## rhombohedral cadmium chloride (R-3m, #166)
PET-OMAD-S+D3(BJ) (machine-learned potential) results
volume per atom: 23.3 Å³/atom

## orthorhombic Nb<sub>5</sub>Mn (Cmmm, #65)
r²SCAN results
volume per atom: 16.8 Å³/atom

## L12 Pt<sub>3</sub>Ag (Pm-3m, #221)
SevenNet-l3i5 (machine-learned potential) results
volume per atom: 16.1 Å³/atom
experiment: volume = 14.83 Å³/atom (diffraction)

## triclinic Zr<sub>3</sub>STe<sub>3</sub>Se<sub>2</sub> (P1, #1)
r2SCAN+D3(BJ) results
volume per atom: 28.3 Å³/atom